## iron(II) telluride (FeTe) [P63/mmc, No. 194]
r²SCAN results
atomic volume: 20 Å³ per atom
observed: volume = 17.67 Å³/atom (diffraction)

## K3AgBr2 [I4/mmm]
MS0 results
atomic volume: 39 Å³ per atom

## LiGeF3 [R3m]
PBEsol results
remark: without LO-TO splitting
highest optical phonon frequency at Γ: 463 1/cm

## MgZn5S2Te4 [P3m1, No. 156]
MACE-MPA-0 (machine-learned potential) results
atomic volume: 27 Å³ per atom